Computed values

SrAuAs (space group P-6m2), +0.8% biaxial strain in the (0001) plane
functional: DFT-LDA
density of states N(E) averaged over approximately EF ± 0.2 eV: 0.050 states/eV per atom
strain energy: 1.790 meV per atom
⟨σ∥⟩ (tension positive): 1.658 GPa

LaAg₃Sb₂ (space group P3̄m1), sheared by +3.38% between the [11̄00] and [112̄0] axes
functional: DFT (PBEsol)
strain energy: 3.631 meV per atom
τ_shear: 1.482 GPa

Co₂AlGa₂ (space group P3̄m1)
functional: hybrid DFT (HSE06)
density of states N(E) averaged over approximately EF ± 0.2 eV: 0.552 states/eV per atom
G_VRH: 74.15 GPa
VRH Young's modulus: 192.2 GPa
elastic stiffness constant C11: 260.4 GPa
elastic stiffness constant C12: 113.0 GPa
elastic stiffness constant C13: 82.91 GPa

Cs₃KPd₂H₄ (space group Amm2)
functional: vdW-DF3-opt1
remark: doubtful
harmonic mean of the directional hole effective masses: 0.977 m0

Pt₃CoGe₄ (space group Pm)
functional: DFT (r2SCAN)
Co-site bond length averaged over the 10 nearest neighbours: 2.637 Å

C12H12O4 (space group C2/m), at 4.5 GPa
functional: r²SCAN+D4
mean atomic volume: 7.3 Å³ per atom
measured: C12H12O4 (C2/m) at ambient pressure: volume 9.20 Å³/atom (293 K, diffraction)

MnFe₄Co₂Ni (space group I4/mmm)
functional: MACE-MPA-0 (machine-learned potential)
heat of formation: 0.05 eV atom⁻¹

Sn₄GeSiC₂ (space group Pm)
functional: DFT (PBEsol)
mean atomic volume: 22.1 Å³ per atom